First-principles data

PBEsol run on hexagonal AuAg4In3 (space group P-6m2) finished: volume per atom = 19.6 Å^3/atom
PBE+D3(BJ) run on trigonal Mo3ReS7Se (space group P3m1) finished: formation enthalpy = -0.82 eV atom⁻¹
HSEsol run on orthorhombic LaScO3 (space group Pnma) finished: calculated band gap Eg = 5.84 eV; vs expt.: band gap = 6.0 eV (onset of optical conductivity)
SevenNet-l3i5 (machine-learned potential) run on tetragonal Zr2TiN2O (space group I4/mmm) finished: volume per atom = 11.5 Å^3/atom
r2SCAN run on monoclinic TiNb2TaO8 (space group Pm), biaxially strained by +0.8% in the (010) plane finished: a-axis lattice constant = 4.868 Å, cell parameter along the b axis = 2.937 Å, c lattice constant = 9.765 Å, ρ = 6.455 g/cm³, average nearest-neighbor distance = 1.972 Å, shortest Ta–neighbor distance in the first coordination shell = 1.993 Å
PBEsol run on trigonal SrGaGeH (space group P3m1) finished: wavenumber of the lowest-lying optical phonon at the Brillouin zone centre (negative if imaginary) = 117.2 1/cm
PET-OMat-S (machine-learned potential) run on GeSiO4 (space group I-4), -0.75% biaxial strain in the (110) plane finished: volume per atom = 15.8 Å^3/atom
PBE run on cubic KNbO3 (space group Pm-3m), [111] axis strained uniaxially by -1.2% finished: calculated band gap Eg = 1.50 eV